Calculated properties

Q: What does r²SCAN give for Cu2ZnSnS4 [I-4] (-2.4% biaxial strain in the (001) plane)?
A: The out-of-plane strain ε⊥ for the (001) orientation is 2.954 %.

Task: estimate the GGA-PBEsol result for Y3ScIr4 [P4/mmm].
Answer: elastic stiffness c33 236.6 GPa, elastic stiffness c44 64.81 GPa, polycrystalline Poisson's ratio ν (Hill average) 0.322, longitudinal wave velocity of the polycrystalline aggregate 4.405 km/s, speed of sound (shear waves, polycrystal) 2.257 km/s and Debye temperature from elastic constants 284.4 K

Q: What does r²SCAN+SOC give for Y4PAsBiSb [P2/m]?
A: The DOS within ~0.2 eV of EF is 0.140 states/eV per atom.

Q: What does GGA-PBEsol give for CsMgAgS2 [Cmme]?
A: The theoretical energy gap is 2.24 eV.

Q: What does LDA+SOC give for La2CuO4 [Cmce]?
A: The theoretical energy gap is 0.00 eV.

Q: What does GGA-PBEsol give for C1 Hf1 N1 Ti1 [P2/m] (remark: without LO-TO splitting)?
A: The ω_max(Γ) is 699 1/cm.

Q: What does HISS give for CsCl-type RhIn [Pm3̄m] (+0.8% (110) biaxial strain)?
A: The cell volume per atom is 16.3 A^3/atom.
Experimentally, unstrained RhIn (Pm-3m) has a volume of 16.32 Å³/atom (diffraction).

Q: What does r²SCAN give for Si4GeSn3 [P2] (+1.2% uniaxial strain along [001]) (remark: without LO-TO splitting)?
A: The ω_max(Γ) is 417 1/cm.